Computed values

Calculations on CaVO3 (space group P4mm) with r2SCAN+U yield a calculated least direct gap of 0.93 eV. Calculations on Fr2Sr2BiAs (space group Pmma) with HSE yield a calculated least direct gap of 1.12 eV. Calculations on orthorhombic InNbO$_{4}$ (space group #30) with HSE yield a calculated least direct gap of 4.93 eV. With HSE, we obtain for cubic CsRb$_{3}$AuI$_{3}$ (space group #221) a calculated least direct gap of 4.18 eV. Calculations on CoSr$_{3}$ON$_{2}$ (space group P4/mmm, #123) with r²SCAN yield a calculated least direct gap of 0.81 eV. With r²SCAN, we obtain for KAg2FeV2O8 (space group P-3) a calculated least direct gap of 1.70 eV. Calculations on monoclinic Nd$_{2}$FeAlO$_{6}$ (space group #14) with r2SCAN+U (remark: 4f levels left out) yield a calculated least direct gap of 2.71 eV. Calculations on tetragonal LaNbO$_{4}$ (space group #141) with GGA-PBE yield a calculated least direct gap of 4.25 eV. In the lab, LaNbO4 (monoclinic fergusonite, C2/c) shows a band gap of 4.35 eV (powder, UV-vis diffuse reflectance). Calculations on monoclinic K$_{3}$VO$_{3}$S (space group #11) with HSE yield a calculated least direct gap of 4.39 eV. With r2SCANh, we obtain for double perovskite Ba$_{2}$LuNbO$_{6}$ a calculated least direct gap of 4.40 eV, a density of 7.23 g/cm³ and an energy above competing phases of -85 meV/atom. Calculations on LiSrLaF6 (space group P3) with HSE yield a calculated least direct gap of 9.79 eV. With HSE, we obtain for Li5CuO3 (space group Immm) a calculated least direct gap of 4.04 eV. With HSE, we obtain for monoclinic Na$_{6}$(C$_{2}$)(CN$_{2}$)$_{2}$ (space group #12) a calculated least direct gap of 4.82 eV. With HSE, we obtain for tetragonal Li$_{2}$MgSiO$_{4}$ (space group #82) a calculated least direct gap of 7.33 eV. Calculations on cubic ZnMoO$_{4}$ (space group #216) with HSE yield a calculated least direct gap of 6.09 eV. Experimentally, ZnMoO4 (wolframite, P2/c) has a band gap of 3.22 eV. With r2SCANh, we obtain for orthorhombic CdB$_{2}$O$_{4}$ (space group #41) a calculated least direct gap of 5.16 eV, a density of 4.43 g/cm³ and an energy above competing phases of 40 meV/atom. With PBE0, we obtain for post-perovskite MgGeO3 (space group Cmcm) a calculated least direct gap of 5.56 eV, a density of 5.31 g/cm³ and an energy above competing phases of 152 meV/atom. As measured, MgGeO3 (Pbca) has an optical gap of 5.68 eV (polycrystal, 295 K, diffuse reflectance). As measured, MgGeO3 (ilmenite, R-3) has a density of 4.97 g/cm³. Calculations on NaBeAs (space group P4/nmm) with HSEsol yield a calculated least direct gap of 1.98 eV, a density of 3.49 g/cm³ and an energy above competing phases of -105 meV/atom. In the lab, NaBeAs (Ni2In type, P63/mmc) shows a density of 3.16 g/cm³ (directly measured density). With r²SCAN, we obtain for orthorhombic Rb$_{4}$NaYO$_{4}$ (space group #23) a calculated least direct gap of 3.08 eV. Calculations on TlBiF4 (space group R-3m) with r²SCAN yield a calculated least direct gap of 4.41 eV. Calculations on Mg2Hf5O12 (space group P-1) with GGA-PBE yield a calculated least direct gap of 4.60 eV. With r²SCAN, we obtain for rhombohedral CaSnF$_{6}$ (space group #148) a calculated least direct gap of 6.70 eV. Calculations on calcite LuBO3 (space group R-3c) with HSE yield a calculated least direct gap of 7.41 eV. With r²SCAN, we obtain for orthorhombic Na$_{2}$CaS$_{2}$ (space group #60) a calculated least direct gap of 3.34 eV. Calculations on monoclinic Cs$_{3}$GdI$_{2}$Cl$_{4}$ (space group #15) with GGA-PBE yield a calculated least direct gap of 2.08 eV. Calculations on triclinic PbTa(BF$_{4}$)F$_{6}$ (space group #1) with HSE yield a calculated least direct gap of 7.35 eV. Calculations on anatase HfO$_{2}$ (space group #141) with HSE yield a calculated least direct gap of 6.39 eV. Experimentally, HfO2 (phase not stated) has a smallest direct gap of 5.9 eV. Calculations on hexagonal DyI$_{3}$ (space group #193) with HSE (remark: 4f levels left out) yield a calculated least direct gap of 2.59 eV. With HSE, we obtain for rhombohedral Ba$_{3}$Lu$_{4}$O$_{9}$ (space group #146) a calculated least direct gap of 5.07 eV, a density of 8.03 g/cm³ and an energy above competing phases of -9 meV/atom. When it is measured, the band gap is 5.64 eV (powder, diffuse reflectance). With HSE, we obtain for monoclinic Be$_{3}$HCl$_{5}$ (space group #9) a calculated least direct gap of 8.00 eV. With HSE, we obtain for orthorhombic K$_{2}$PtBi$_{2}$ (space group #63) a calculated least direct gap of 0.39 eV. With PBE0, we obtain for monoclinic KIF$_{4}$ (space group #13) a calculated least direct gap of 5.50 eV, a density of 3.21 g/cm³ and an energy above competing phases of -18 meV/atom.